As measured, unstrained Ta2O5 (Amm2) has a band gap of 4.0 eV (powder, diffuse reflectance). Calculations on B-Ta2O5 [C2/c] (+2.25% uniaxial strain along [100]) with GW (G0W0@r²SCAN) yield a calculated lowest direct band-gap energy E_dir of 4.719 eV.

With PBEsol+D3(BJ), we obtain for Al4Ga4P5As3 [Pmm2] (at a pressure of 8 GPa) a calculated lowest direct band-gap energy E_dir of 1.271 eV.

In the lab, unstrained LaOBr (P4/nmm) shows an optical gap of 5.35 eV (powder, diffuse reflectance edge). Calculations on lanthanum oxybromide (LaOBr) [P4/nmm] (using the YOBr cell parameters) with LDA yield a calculated lowest direct band-gap energy E_dir of 3.459 eV.

With HSE06, we obtain for ZrIn2Cl6 [P-31m] (at a pressure of 3 GPa) a calculated lowest direct band-gap energy E_dir of 2.311 eV.

Calculations on Ba4GeBr10 [I4/m] with GAM yield a calculated lowest direct band-gap energy E_dir of 2.795 eV.

Calculations on NiLaLiSi [F-43m] with HSE06 yield a calculated lowest direct band-gap energy E_dir of 1.106 eV.

With PBEsol0, we obtain for PdSrTe [I41md] a calculated lowest direct band-gap energy E_dir of 1.526 eV.

Calculations on AuSr2SbO6 [C2/m] (using the Sr2AuBiO6 cell parameters) with HSEsol yield a calculated lowest direct band-gap energy E_dir of 3.210 eV and a reciprocal of the direction-averaged inverse hole effective mass of 2.978 m_e.

Calculations on cesium silver bismuth chloride double perovskite (-2.25% isotropic strain within the (001) plane) with BLYP yield a calculated lowest direct band-gap energy E_dir of 2.757 eV.

Calculations on HfTiN2O [I4mm] with HSE06 yield a calculated lowest direct band-gap energy E_dir of 2.581 eV, a Voigt–Reuss–Hill shear modulus of 49.36 GPa, an E_Hill of 135.5 GPa, an elastic stiffness c11 of 225.5 GPa, an elastic stiffness c12 of 159.4 GPa and an elastic stiffness c13 of 133.4 GPa.

With B1WC, we obtain for NbLaBa2O6 [C2/m] a calculated lowest direct band-gap energy E_dir of 4.612 eV.

Calculations on K3SbO4 [P-43n] (-3% biaxial strain in the (001) plane) with SCAN yield a calculated lowest direct band-gap energy E_dir of 3.337 eV.

With M06-HF, we obtain for MgLa2ZrO6 [R-3] (+1.5% biaxial strain in the (0001) plane, other dimensions held) a calculated lowest direct band-gap energy E_dir of 13.07 eV and a median optical excitation energy of 17.71 eV.

With HSE06+D3, we obtain for fluorine (F) [I-43m] a calculated lowest direct band-gap energy E_dir of 6.185 eV.

Calculations on SiSb4Te7 [P-3m1] (+1.2% isotropic strain within the (0001) plane) with HSE12s yield a calculated lowest direct band-gap energy E_dir of 0.440 eV.

With r²SCAN, we obtain for MgGeZnSe3 [P3m1] a calculated lowest direct band-gap energy E_dir of 1.343 eV.